ordered InP0.5As0.5 [Pmn21, no. 31] / r2SCAN / average volume per atom: 27.1 Å3/atom
Ta2TiVC4 [C2/m] / PBEsol / average volume per atom: 10.2 Å3/atom
CoAl3 [Pm-3m, no. 221], -1.5% uniaxial strain along [111] / MEAM (force field) / average volume per atom: 13.7 Å3/atom
ordered Hg0.25Zn0.75Te [P3m1, no. 156], +3% biaxial strain in the (11-20) plane / Stillinger-Weber (force field) / average volume per atom: 30.4 Å3/atom
CdCu3S4 [P4mm, no. 99] / rev-vdW-DF2 / average volume per atom: 19.1 Å3/atom
GeSi5 [P-6m2, no. 187] / GFN1-xTB (tight binding) / average volume per atom: 22.4 Å3/atom
C11b tungsten silicide / PBE / average volume per atom: 13.7 Å3/atom; vs measured: volume 13.48 Å³/atom (diffraction)
CdZnSe2 [P-4m2] / PBE+D3(BJ) / average volume per atom: 25.8 Å3/atom
melonite (nickel ditelluride) / PBE+D3(BJ) / average volume per atom: 21.8 Å3/atom; vs measured: volume 22.94 Å³/atom (diffraction)
GeZrO3 [I4/m, no. 87], at 1 GPa / rev-vdW-DF2 / average volume per atom: 15.3 Å3/atom
BaGe [Cmcm], -2% uniaxial strain along [001] / PBEsol / average volume per atom: 31.6 Å3/atom; vs measured: unstrained BaGe (Cmcm): volume 32.45 Å³/atom (diffraction)
PdNiGeSi [Pm, no. 6], -1% uniaxial strain along [100] / r2SCAN / average volume per atom: 14.0 Å3/atom
ZrGeSi4N8 [Pm] / GFN1-xTB (tight binding) / average volume per atom: 12.0 Å3/atom
Pb2GaNbO6 [P4/mmm], -0.5% biaxial strain in the (100) plane / MACE-MPA-0 (machine-learned potential) / average volume per atom: 13.1 Å3/atom
ZnCo2S4 [Fd-3m], +3% uniaxial strain along [001] / PBEsol / average volume per atom: 15.4 Å3/atom
R8 Ge [R-3] / PBE / average volume per atom: 21.6 Å3/atom; vs measured: Ge (Fd-3m): volume 22.64 Å³/atom (298 K, diffraction)
TaNbSe5 [Cmcm, no. 63], at 3 GPa / r2SCAN / average volume per atom: 36.8 Å3/atom
VTaO4 [Cmmm], -0.5% biaxial strain in the (100) plane / PBE / average volume per atom: 11.2 Å3/atom
Sc2InBN4 [P3m1, no. 156] / PBE / average volume per atom: 13.1 Å3/atom
BiTeF [P63mc, no. 186] / rVV10 / average volume per atom: 27.8 Å3/atom
caesium auride [Pm-3m, no. 221] / LDA / average volume per atom: 33.4 Å3/atom; vs measured: volume 38.71 Å³/atom (diffraction)
Co3NiFe4 [Im-3m, no. 229], -1.5% uniaxial strain along [001] / MACE-MPA-0 (machine-learned potential) / average volume per atom: 11.6 Å3/atom
lead dibromide [Cmce, no. 64], +2% biaxial strain in the (001) plane / r²SCAN+rVV10 / average volume per atom: 36.6 Å3/atom; vs measured: unstrained PbBr2 (Pnma): volume 30.34 Å³/atom (diffraction)
Zr2TiSiO8 [I-4, no. 82] / PBE / average volume per atom: 10.5 Å3/atom